DFT results

crystal	symmetry	system	method	remark	result	lab value
LaTaN2O (010)	P21/m, no. 11	5.8 Å film	r²SCAN	-	surface energy per unit area 1.16 J/m2	-
ordered In0.5Al0.5Se	Cc, no. 9	substitutional arsenic on the selenium site (site 2 of 2), 1 in 16	DFT-LDA	-	calculated largest Eg near the Fermi energy 0.294 eV; calculated E_gap (HOMO-LUMO) 0.000 eV	-
In2Ga2AlN5	Cm	-	PET-OMat-S+D3(BJ) (machine-learned potential)	-	enthalpy of formation -0.53 eV atom⁻¹	-
CrTi2ZrN4	P4/mmm	Sn substituting for Zr, 1 in 4	GGA-PBEsol	doubtful	total spin moment per cell 9.331 Bohr magnetons	-
CaPdAs2	Cmcm	(001) surface, 4.6 Å film	r²SCAN	-	surface energy per unit area 0.53 J/m2	-
Sc3ZrO	Cm, no. 8	neutral oxygen vacancy (next to 5 Sc and 1 Zr), 30-atom cell	r²SCAN	-	average outward movement of the atoms coordinating the defect site 0.061 Å; maximum displacement of a host atom from its unrelaxed position 0.094 Å	-
NaGeP (11-20)	P63mc, no. 186	10.9 Å film	HSE	-	ionization potential 3.97 eV	-
Ba2SH2 (10-11)	P-3m1, no. 164	10.2 Å film	HSE	-	surface energy per unit area 0.68 J/m2	-
YbCu2Si2	I4/mmm	(100) surface, 3.9 Å film	HISS	-	calculated band gap 0.00 eV	bulk YbCu2Si2 (I4/mmm): band gap 0 eV (a metal, no gap)
RuCo2PtAl4 (11-20)	R-3m, no. 166	8.3 Å film	GGA-PBEsol	-	vacuum work function 4.95 eV	-
LaYNi4Ga2	P-6m2, no. 187	neutral lanthanum on the nickel site (next to 3 Ga, 1 La, 3 Ni and 3 Y), 32-atom cell	TM	-	D(E) averaged from about 0.4 eV below to about 0.4 eV above EF 0.702 states/eV per atom	-
Rb2HOBr	P21/m	(010) surface, 8.8 Å film	r²SCAN	-	CBM depth below vacuum 1.05 eV	-